When h-MnLuO3 (space group P6_3cm, hexagonal) is calculated with AM05, the calculated minimum direct band gap is 0.54 eV. Measurements on MnLuO3 (P63cm) find a smallest direct gap of 1.5 eV (film, direct Tauc plot).
We ran DD-RSH-CAM with spin-orbit coupling on BiO4I (space group Pca2_1, orthorhombic) (on the r2SCAN+rVV10 structure) and found that its calculated minimum direct band gap is 4.28 eV.
We ran RPBE on NaH3Se2O6 (space group P2_1/c, monoclinic) (remark: it relaxed far from the starting structure) and found that its calculated minimum direct band gap is 4.52 eV. Measurements on NaH3Se2O6 (P21/c) find an optical gap of 4.95 eV (α, single crystal, 293 K, optical absorption edge).
We ran MS2 on Mn2Mo3O8 (space group P63mc) and found that its calculated minimum direct band gap is 1.02 eV.
We ran r2SCAN0 on B3 BeSe (on the r2SCAN structure) and found that its calculated minimum direct band gap is 6.48 eV. Experimentally, it has a smallest direct gap of 5.5 eV (zincblende, direct gap at zone centre).
When BiNbO4 (space group Pnna) is calculated with DFT (r2SCAN), the calculated minimum direct band gap is 3.54 eV. In the lab, BiNbO4 (P-1) shows a band gap of 3.36 eV (powder, diffuse reflectance).
When Nb2Bi2SrO9 (space group Cmc2_1, orthorhombic) (on the r2SCAN structure) is calculated with G₀W₀@r2SCAN, the calculated minimum direct band gap is 3.98 eV. Measurements on it find a band gap of 3.43 eV (orthorhombic).
When K3B6O10Br (space group R3m, rhombohedral) (on the r2SCAN structure) is calculated with HSE06 with spin-orbit coupling, the calculated minimum direct band gap is 6.52 eV.
When BaSi2O5 (space group Pnma) is calculated with hybrid DFT (HSE06), the calculated minimum direct band gap is 6.75 eV.
We ran G₀W₀@r2SCAN on Cs3Bi2Br9 (space group P-3m1) (on the r2SCAN+rVV10 structure) and found that its calculated minimum direct band gap is 4.15 eV. Measurements on it find a band gap of 2.56 eV (undoped).
We ran an optimally tuned hybrid with spin-orbit coupling on marcasite-type RuAs2 (space group Pnnm) (on the r2SCAN structure) and found that its calculated minimum direct band gap is 1.14 eV.
We ran PBE0 on orthorhombic FeYO3 (space group Pnma, orthorhombic) and found that its calculated minimum direct band gap is 4.41 eV. When it is measured, the band gap is 2.6 eV (n-type electrode).
We ran CAM-B3LYP on scheelite WSrO4 (space group I4_1/a, tetragonal) (on the r2SCAN structure) and found that its calculated minimum direct band gap is 9.29 eV.
When tetragonal BiOBr (space group P4/nmm) (on the r2SCAN+rVV10 structure) is calculated with DD-RSH-CAM with spin-orbit coupling, the calculated minimum direct band gap is 3.33 eV. Measurements on it find a smallest direct gap of 3.0 eV (293 K, optical absorption).
We ran CAM-B3LYP on Li2In2SiS6 (space group Cc) (on the r2SCAN structure) and found that its calculated minimum direct band gap is 6.03 eV. As measured, it has an optical gap of 3.61 eV (at an unstated temperature).
We ran r2SCAN0 on CrBr3 (space group R-3, rhombohedral) and found that its calculated minimum direct band gap is 4.22 eV. When it is measured, the optical gap is 1.68 eV (4.2 K, optical absorption).
When Nb4Ba5O15 (space group P-3m1, trigonal) is calculated with AM05, the calculated minimum direct band gap is 2.80 eV. In the lab, it shows a smallest direct gap of 3.9 eV (powder, diffuse reflectance).
We ran r2SCAN0 on ZrCuRbSe3 (space group Cmcm, orthorhombic) and found that its calculated minimum direct band gap is 1.90 eV. As measured, ZrCuRbSe3 (Cmcm) has a band gap of 0.95 eV (diffuse reflectance).
When W2Na2O7 (space group Cmce, orthorhombic) is calculated with r2SCAN+rVV10, the calculated minimum direct band gap is 4.35 eV.
We ran r2SCAN0 on AuRbI3 (space group C2/m, monoclinic) and found that its calculated minimum direct band gap is 2.47 eV.
We ran r2SCANh on elpasolite BiAgCs2Br6 (on the r2SCAN+rVV10 structure) and found that its calculated minimum direct band gap is 3.26 eV. Experimentally, BiAgCs2Br6 (Fm-3m) has a smallest direct gap of 2.5 eV (film, optical absorption).
When monoclinic VLaO4 is calculated with PBE+U, the calculated minimum direct band gap is 3.62 eV.
We ran hybrid DFT (HSE06) on Bi4Ge3O12 (space group I-43d) (on the r2SCAN structure) and found that its calculated minimum direct band gap is 4.99 eV. Experiment gives Bi4Ge3O12 (I-43d) a band gap of 4.1 eV (eulytite, 298 K, approximate).
When CuCdSe2O6 (space group P2_1/c, monoclinic) is calculated with hybrid DFT (HSE06), the calculated minimum direct band gap is 4.00 eV.